First-principles data

At the HSE06 level, BiIn2Cu (R3m, #160) (under biaxial strain of +2.4% in the (0001) plane, other dimensions fixed) shows a computed band gap of 0.0 eV.
According to SevenNet-0 (machine-learned potential), V5W2Cr (I4/mmm) (at 3 GPa) has a cell volume per atom of 14 A^3/atom.
According to HSE06, Rh2USi2 (I4/mmm, #139) ((110) in-plane biaxial strain of +3.6%) has a computed band gap of 0.0 eV.
At the PBEsol level, WTiO5 (Amm2, #38) ((010) in-plane biaxial strain of -3%) shows a cell volume per atom of 12 A^3/atom.
At the r2SCAN level, epsilon-Cu3Sn (Pmmn) (-1.2% uniaxial strain along [010]) shows a longest center-to-vertex distance in the Cu coordination polyhedron of 2.976 Å and an average Poisson strain of 0.456 %.
According to PET-OMAD-S (machine-learned potential), MgZrPt4Ga2 (Amm2) (+3% biaxial strain in the (001) plane, other dimensions held) has a strain-induced change in total energy of 29.84 meV/atom and an average in-plane stress (σ_xx + σ_yy)/2 (tensile > 0) of 9.153 GPa.
At the rigid-ion Morse (force field) level, ZrAl2BaO6 (P21/c, #14) ((001) in-plane biaxial strain of -1.2%) shows a cell volume per atom of 13 A^3/atom.
At the PBEsol level, Rh2MoMn (P4/mmm, #123) (remark: not the ground state) shows a lowest Γ-point phonon frequency excluding acoustic modes (imaginary reported as negative) of 53.73 1/cm.
According to PET-OMAD-S (machine-learned potential), Al6GaIn3As6Sb4 (C2, #5) has a cell volume per atom of 27 A^3/atom.
At the HISS level, Cu3In (Fm-3m) shows a computed band gap of 0.0 eV.
According to r2SCAN, Ga4InN5 (Cm, #8) (at 3 GPa) has a computed minimum direct band gap of 1.474 eV. In experiments on Ga4InN5 (alloy, P63mc), the band gap is 2.66 eV (film, 45 nm, band-edge photoluminescence peak).
At the HSE06 level, AlNi2Hf2As (I-42d, #122) ([001] axis strained by +2%, remaining dimensions unchanged) (remark: doubtful) shows a direction-averaged hole mass m_h (harmonic mean) of 0.664 mₑ.
According to DD-RSH-CAM, CuAg2FrSe2 (C2/m, #12) has a computed minimum direct band gap of 3.880 eV.
According to r2SCAN+D3(BJ), TlInCl6 (C2) (-2.4% biaxial strain in the (001) plane) has a computed band gap of 2.9 eV.
At the PBEsol level, Fe6ZrGe4Si2 (P6/mmm, #191) (remark: doubtful) shows a crystallographic density D_x of 7.739 g/cc, an average nearest-neighbor distance of 2.442 Å, a cell parameter a of 4.929 Å, a lattice constant c of 7.882 Å and a Zr-site bond length averaged over the 20 nearest neighbours of 2.996 Å.
According to r2SCAN, Ba2SrPbTe4 (P2/m) (on the lattice of Ba2SrCaTe4) has an average nearest-neighbor distance of 3.366 Å and a Pb-site bond length averaged over the 6 nearest neighbours of 3.326 Å.
According to PBEsol, W3TiHf2C2 (P3m1, #156) has an average DOS within approximately ±0.2 eV of the Fermi level of 0.940 states/eV per atom.
At the PBEsol level, AuSn3Ag12 (Fmm2, #42) shows a formation energy from the elements of 0.0 eV atom⁻¹.
According to LDA, Mn3Ga (Pmm2) has a total magnetic moment per atom of 2.1 μ_B/atom. In experiments on Mn3Ga (D0_22, I4/mmm), the saturation moment per atom is 0.1 μB.
At the PET-OMat-S (machine-learned potential) level, Hg2CdMgSe4 (P3m1, #156) (ordered P3m1 structure with 30% unlike-atom pairs) shows a bulk modulus K of 43 GPa.
According to GFN1-xTB (tight binding), AuAg9 (Pmmm, #47) has a cell volume per atom of 19 A^3/atom.
At the OFR2 level, Fe2Pd3Au (P4/mmm) (spins alternating (100) planes) shows a total magnetic moment per atom of 0.0 μ_B/atom.
According to WC, Mg4SrBa3 (P4/mmm, #123) has an average DOS within approximately ±0.2 eV of the Fermi level of 0.861 states/eV per atom.
At the EAM (force field) level, AuCu3 (Pmm2) shows a cell volume per atom of 13 A^3/atom. Experimentally, AuCu3 (Pm-3m) has a volume of 13.08 Å³/atom (diffraction).